hexagonal indium(III) nitride
functional: GFN1-xTB (tight binding)
atomic volume: 17 Å³/atom
experimental value: volume = 15.39 Å³/atom (diffraction)

A15 Mo3Ga (Pm-3n)
functional: LAK
density of states within about 0.2 eV of the Fermi energy: 0.464 states/eV per atom

monoclinic ordered Ge0.5Si2.5N4 (Pm)
functional: GFN1-xTB (tight binding)
orientationally averaged effective hole mass (harmonic average): 1.833 m0

cubic perovskite CaNbO3
functional: PBEsol
lattice parameter a: 3.975 Å
volumetric mass density: 4.785 g/cm^3
average nearest-neighbor distance ⟨d_NN⟩: 2.152 Å

hexagonal LaRu3Si2 (P6/mmm)
functional: LDA
density of states within about 0.2 eV of the Fermi energy: 0.942 states/eV per atom

rhombohedral CrRuPt2Cd2 (R3m)
functional: PET-OMat-S (machine-learned potential)
stiffness matrix element C44: 15.97 GPa

Sn2PbSi (P3m1)
functional: r²SCAN+rVV10
density of states within about 0.2 eV of the Fermi energy: 0.142 states/eV per atom

monoclinic Si2GeO6 (C2), (001) biaxial strain, ε = +3.6%
functional: GLLB-SC
remark: doubtful
orientationally averaged effective hole mass (harmonic average): 3.878 m0

tetragonal chromium mononitride (CrN) (I4/mmm)
functional: PBE
largest on-site spin moment: 2.116 Bohr magnetons
experimental value: CrN (orthorhombic antiferromagnetic, Pnma): ordered moment = 2.36 μB (for Cr, neutron diffraction)

In2Ga3N5 (R3m), -1% biaxial strain in the (0001) plane
functional: PBEsol
remark: doubtful: the gap is so narrow that the bands may be crossed or inverted
computed band-gap energy: 0.1 eV
experimental value: In2Ga3N5 (alloy, P63mc): band gap = 2.05 eV (film, optical transmission)

BiI3, sheet
functional: PBE+D3(BJ)
ionization energy: 6.4 eV

CdSc2O4 (Fd-3m), on the lattice of CdGa2O4
functional: PBEsol
remark: without LO-TO splitting
highest optical phonon frequency at Γ: 734 cm-1